Calculated properties

[GFN1-xTB (tight binding)] W4S3Se5 (P3m1, no. 156), +2.4% isotropic strain within the (0001) plane: volume per atom = 19 Å^3/atom
[PBEsol] RbAgSb2S4 (C2, no. 5): calculated minimum direct energy gap = 0.890 eV
[PET-OMat-S (machine-learned potential)] MoSi2C3 (P3m1, no. 156): volume per atom = 11 Å^3/atom
[r²SCAN] BaSrAuP (barium strontium gold phosphide) (F-43m, no. 216): ΔH_f = -1.0 eV per atom
[PBEsol] Ba3PtAu2P3 (barium platinum gold phosphide) (R32, no. 155): stiffness matrix element C33 = 110.1 GPa, stiffness matrix element C44 = 30.92 GPa, ν_VRH = 0.284, v_L (polycrystal) = 3.845 km/s, v_t (polycrystal) = 2.113 km/s, Debye temperature Θ_D from the average sound velocity = 241.8 K
[PBEsol] CdHgZn2S4 (cadmium mercury zinc sulfide) (I-4, no. 82): lowest q = 0 optical phonon frequency ν_opt (minus sign if imaginary) = 47.93 cm⁻¹
[PBEsol] Mo3PdSe8 (molybdenum palladium selenide) (R-3, no. 148): compression modulus = 119 GPa
[HSE06] hexagonal tricobalt nitride: density of states N(E) averaged over approximately E_F ± 0.2 eV = 0.228 states/eV per atom, spin polarization near the Fermi level = -83.44 %, maximum site-projected spin moment = 2.148 Bohr magnetons
[r²SCAN] Ra2YMoO6 (radium yttrium molybdenum oxide) (Fm-3m, no. 225): calculated electronic band gap = 0.0 eV
[AM05] GaBAs2 (P-4m2, no. 115), under 9 GPa: volume per atom = 16 Å^3/atom
[PBEsol] RuPdGe2 (ruthenium palladium germanide) (P4/mmm, no. 123): volume per atom = 14 Å^3/atom
[HSE06] Y-Hf-Ru-Ag compound YHfRuAg (P4mm, no. 99): ΔH_f = -0.5 eV per atom
[PET-MAD-S 1.6 (machine-learned potential)] YAlCO (P63mc): compression modulus = 156 GPa
[r2SCAN+rVV10] Ba2HfTaO6 (barium hafnium tantalum oxide) (Fm-3m, no. 225): volume per atom = 14 Å^3/atom
[r²SCAN] Cd4HgSeTe4 (I-4, no. 82), ε_[110] = -2.4%, uniaxial: volume per atom = 34 Å^3/atom
[MS1] Nb-Li-Cu compound NbLiCu4 (F-43m, no. 216): volume per atom = 13 Å^3/atom
[B3LYP] InAl2NP2 (I-4m2), +1.5% shear strain between [100] and [001]: calculated minimum direct energy gap = 1.549 eV
[B1WC] Cd5Se4Te (R3m, no. 160): calculated minimum direct energy gap = 0.802 eV; vs lab value: CdSe0.8Te0.2 (alloy, P63mc): band gap 1.56 eV (film, optical absorption)
[r²SCAN] Hg2SSe (I-42d, no. 122) (remark: without LO-TO splitting): highest Γ-point phonon frequency = 259 cm⁻¹
[HSE06] chalcopyrite silver gallium telluride, ε_[110] = -2.25%, uniaxial: calculated minimum direct energy gap = 1.227 eV, strain energy = 2.532 meV per atom, σ_uniaxial (tensile > 0) = -1.167 GPa; vs lab value: unstrained AgGaTe2 (I-42d): band gap 1.32 eV
[HSE06] Hf2PdSi2 (hafnium palladium silicide) (Immm, no. 71): Debye temperature Θ_D from the average sound velocity = 406.8 K
[PBEsol] TaWMo2As4 (tantalum tungsten molybdenum arsenide) (Amm2, no. 38), at the lattice parameters of TaWMo2P4: density of states N(E) averaged over approximately E_F ± 0.2 eV = 0.363 states/eV per atom
[HSE06] Y-Ru-Ir compound YRuIr (Imma, no. 74): lowest q = 0 optical phonon frequency ν_opt (minus sign if imaginary) = 33.38 cm⁻¹
[rVV10] clausthalite (lead selenide), +1% biaxial strain parallel to (110), zero out-of-plane strain (remark: without LO-TO splitting): highest Γ-point phonon frequency = 36 cm⁻¹; vs lab value: unstrained PbSe (NaCl type, Fm-3m): zone-centre TO phonon 44 cm⁻¹ (77 K)
[HSE06] M'-type gadolinium tantalate, applied [010]–[100] shear of +1.5%: maximum site-projected spin moment = 6.939 Bohr magnetons, strain energy = 0.645 meV per atom, shearing stress (τ) = 1.088 GPa
[PBEsol] La2NiCuGe2 (lanthanum nickel copper germanide) (P-6m2, no. 187): volume per atom = 21 Å^3/atom
[PBEsol] Al2CS (I-42d): ΔH_f = -0.6 eV per atom
[PBEsol] Lu2BiAsO8 (C2, no. 5), -1.2% isotropic strain within the (001) plane: lowest q = 0 optical phonon frequency ν_opt (minus sign if imaginary) = 81.95 cm⁻¹, one-third of the trace of the high-frequency dielectric tensor = 5.300, static refractive index n(0) averaged over directions = 2.302
[PBEsol] Y2Tl2SSe3 (P3m1, no. 156) (remark: without LO-TO splitting): highest Γ-point phonon frequency = 260 cm⁻¹
[HSE06] LiOsF6 (R-3): ΔH_f = -2.3 eV per atom
[r²SCAN] V-In compound V2In3 (C2/m, no. 12): theoretical density = 7.763 g/cm^3, average distance from each atom to its closest neighbor = 2.685 Å, unit cell dimension a = 10.50 Å, b = 3.035 Å, lattice parameter c = 7.388 Å, lattice parameter β (conventional cell) = 125.8 deg
[r2SCAN+D3(BJ)] rhombohedral antimony telluride, ε_[1-100] = +1.6%, uniaxial: strain energy = 1.464 meV per atom, σ_uniaxial (tensile > 0) = 0.903 GPa